Computed values

crystal  space group  system  lab value  functional  remark  volume [Å³ per atom]
Pb3Nb2O8  No. 166  -  -  HSE06  -  16.3
Sc3Ga  Immm  -  -  SevenNet-0 (machine-learned potential)  -  21.6
SrPbHf2O6  No. 44  (100) plane strained biaxially by -1.5%  -  PBEsol  -  13.3
CsRb2MnO4  I-4  -  -  PBEsol+U  -  23.0
C4H4BI3N2  No. 2  -  -  r²SCAN+rVV10  -  16.9
Sr4PbTe5  No. 139  -  -  r2SCAN  -  37.3
Al2NP  No. 160  at p = 6 GPa  -  HSE06  -  14.3
ordered Ba1.5Ca0.5RhO4  No. 164  -  -  PBEsol  -  16.0
C7H5NO5  No. 2  (100) plane strained biaxially by -0.8%  unstrained C7H5NO5 (P-1): volume = 9.91 Å³/atom (120 K, diffraction)  rVV10  -  9.6
Ga7P2As4Sb  No. 160  at p = 4 GPa  -  TM  doubtful: the cell isn't fully relaxed  21.5
Ti3CrC4  No. 65  -  -  r2SCAN  -  9.8
Tl6WO12  No. 148  -  -  r2SCAN  -  13.7
Au5Zn4Sn  No. 123  -  -  r2SCAN  -  16.9
NaLi2Y3S6  No. 12  -  -  r²SCAN-L  -  20.8
Cr2S2ClI  Pmm2  -  -  r²SCAN+rVV10  -  22.8
TlCdCrF6  P312  -  -  PBEsol  -  17.4
MgCd2Y3Au2Ag  No. 38  Amm2 ordered phase, 33% dissimilar pairs  -  PBEsol  -  22.0
C6H8N2O2  No. 14  at p = 1 GPa  C6H8N2O2 (P21/c) at ambient pressure: volume = 9.31 Å³/atom (293 K, diffraction)  r²SCAN+D3(BJ)-ATM  -  8.0
Au5GaP  No. 123  -  -  r2SCAN  -  17.8
NbSnS2Se2  No. 160  at p = 3 GPa  -  rev-vdW-DF2  -  20.7
Nb4Cu3Rh  No. 47  -  -  r2SCAN  -  15.0
Cu7Cd  Fm-3m  -  -  PET-OMat-S (machine-learned potential)  -  12.9
Ga2S2Te  No. 166  (0001) plane strained biaxially by -3%  -  r²SCAN+D3(BJ)  -  20.6
CuIn5S4Se4  No. 111  -  -  PBEsol  -  25.4